Calculated properties

[r²SCAN] Ca2YAg (P4mm), (110) surface, 5.2 Å film: mean distance to the nearest neighbour = 3.115 Å, distance between the film's outermost nuclei = 2.675 Å, shortest distance between two atoms = 2.841 Å
[MACE-MPA-0 (machine-learned potential)] Y4CN (Imma, #74): shear modulus (Hill average) = 34.46 GPa, Young's modulus (Hill average) = 88.86 GPa, Poisson's ratio (Hill average) = 0.289, longitudinal speed of sound in a polycrystal = 4.879 km/s, transverse speed of sound in a polycrystal = 2.656 km/s, elastic Debye temperature = 316.6 K
[PBEsol] Nb2Mn3Pt (R-3m, #166), Ag_Pt, on 1 of 4 sublattice sites: density of states within about 0.4 eV of the Fermi level = 1.120 states/eV per atom
[HSE06] RbBeF3 (P212121, #19): lattice constant a = 4.644 Å, lattice constant b = 5.761 Å, lattice constant c = 12.67 Å, density = 2.967 g/cm³, mean distance to the nearest neighbour = 1.784 Å, shortest distance between two atoms = 1.512 Å; vs observed: a = 4.64 Å (diffraction, on the paper's own axes)
[HSE06] Au3Cu2, film, in (001) orientation,, t_film ≈ 13 Å, surface ∥ parent {111}_tet, Zn replacing the outermost Au: work function = 4.50 eV
[r2SCAN+D3(BJ)] ScPdAuAg (I-4m2), (100) surface, 4.0 Å film: work function = 4.39 eV
[PBEsol] Co3AlSi5 (C2/c), (100) surface, 11.4 Å film: work function = 4.96 eV
[LDA] CaInClBr2 (Cmcm, #63), (110) face, 12.2 Å thin film: ionization energy = 6.25 eV